First-principles data

When rhombohedral P₂Po₃ (No. 166) is calculated with N12 (remark: doubtful: it includes the strain energy of another functional's geometry), the E_f is 0.29 eV per atom.

When Hf2N2O (C2/m) (+1% biaxial strain in the (001) plane) is calculated with r2SCAN meta-GGA, the a-axis lattice constant is 13.73 Å, the lattice constant b is 3.271 Å, the length of lattice vector c is 8.077 Å, the volumetric mass density is 11.21 g/cm^3, the ⟨d_NN⟩ is 2.121 Å and the smallest first-neighbour distance of hafnium is 2.050 Å.

We ran PBEsol+D3(BJ) on AgHg2GaTe4 (I-42m) (-2.25% biaxial strain in the (001) plane) and found that its mean atomic volume is 31.0 Å³/atom.

We ran HSEsol on beta-magnesium silicide and found that its calculated energy gap is 0.51 eV. As measured, it has a band gap of 0.77 eV (extrapolated to 0 K).

When Sr3Sc2O6 (I4/mmm) (+4.5% shear strain between [100] and [001]) is calculated with EV93, the directionally averaged hole effective mass (harmonic mean) is 1.366 m₀.

We ran r2SCAN meta-GGA on triclinic AlFe₃InSi₃ (No. 2) (ε_biax = +1% in the (001) plane) and found that its calculated E_g (direct) is 0.313 eV.

When orthorhombic Al₂Pu (No. 65) is calculated with PET-OMat-S (machine-learned potential) (remark: doubtful: it relaxed to a cell whose proportions differ from the given one's by over 8%), the E_f is -0.36 eV per atom. Experiment gives Al2Pu (Fd-3m) a formation enthalpy of -140 kJ/mol.

When orthorhombic Cd₂Eu (No. 74) is calculated with DFT (PBEsol), the v_L (polycrystal) is 2.886 km/s, the shear sound speed (polycrystalline) is 1.635 km/s and the θ_D from elastic constants is 185.2 K.

We ran DFT (PBEsol) on monoclinic Hg₂Mn₂SeTe₃ (No. 8) (using the Zn₂Hg₂SeTe₃ cell parameters) (remark: doubtful: it relaxed to a cell whose proportions differ from the given one's by over 8%) and found that its electronic DOS in a window of about ±0.2 eV centered on the Fermi energy is 0.280 states/eV per atom, its spin polarization around the Fermi energy is -39.73 % and its largest on-site spin moment is 4.163 μB.

We ran WC on pyrite-type PbO2 (Pa-3) and found that its mean atomic volume is 13.5 Å³/atom. Measurements on PbO2 (P42/mnm) find a volume of 13.88 Å³/atom (diffraction).

When Ba3Ag2Sb4 (C2/m) is calculated with r2SCAN meta-GGA, the mean atomic volume is 33.6 Å³/atom.

We ran B1WC on fcc argon and found that its calculated energy gap is 10.28 eV. When it is measured, the band gap is 14.16 eV (solid).

We ran HSE06 hybrid DFT on Ir3NiSi2 (Ibam) (remark: doubtful: it includes the strain energy of another functional's geometry) and found that its E_f is -0.60 eV per atom.

We ran r2SCAN+SOC on WSi8 (I4/mmm) and found that its electronic DOS in a window of about ±0.2 eV centered on the Fermi energy is 0.323 states/eV per atom.

When PtNi9 (P-6m2) (spins ferromagnetic) is calculated with DFT (PBEsol), the calculated energy gap is 0.00 eV.

When In3B2As2Sb3 (R3m) is calculated with r2SCAN meta-GGA, the calculated energy gap is 0.00 eV.

We ran rev-vdW-DF2 on monoclinic SeTeZr (No. 8) and found that its E_f is -1.13 eV per atom.

We ran r2SCAN meta-GGA on tetragonal ordered Ta₀.₅Nb₀.₅Mo₄ (No. 83) (ε_biax = -1% in the (100) plane) and found that its length of lattice vector c is 3.143 Å, its volumetric mass density is 10.86 g/cm^3, its ⟨d_NN⟩ is 2.714 Å, its smallest first-neighbour distance of tantalum is 2.750 Å, its distance from Ta to its farthest first-shell neighbor is 2.780 Å and its strain perpendicular to the (100) plane is 0.908 %.

When tetragonal Ir₄Nb₅Pd (No. 123) is calculated with MACE-MPA-0 (machine-learned potential), the compression modulus is 239 GPa.

We ran HSE06 hybrid DFT on HfSeCl2 (R3m) and found that its electron effective mass is 0.62 m₀.

We ran HSE06 hybrid DFT on hexagonal MnNi₅ (No. 189) (ε_biax = -0.75% in the (0001) plane) and found that its calculated energy gap is 0.00 eV.

We ran HSE06 hybrid DFT on GeSSe (P63mc) and found that its calculated E_g (direct) is 1.126 eV and its directionally averaged hole effective mass (harmonic mean) is 0.499 m₀.

When Hg3Mg5S7Se (P3m1) is calculated with BEEF-vdW, the directionally averaged hole effective mass (harmonic mean) is 0.402 m₀.

When Co4Ni5Pt (Amm2) (+3.6% shear strain between [100] and [001]) is calculated with HSE06 hybrid DFT (remark: doubtful: the cells may be in different spin or electronic states, so their differences needn't come from the stated change), the net magnetization is 1.24 μB per atom.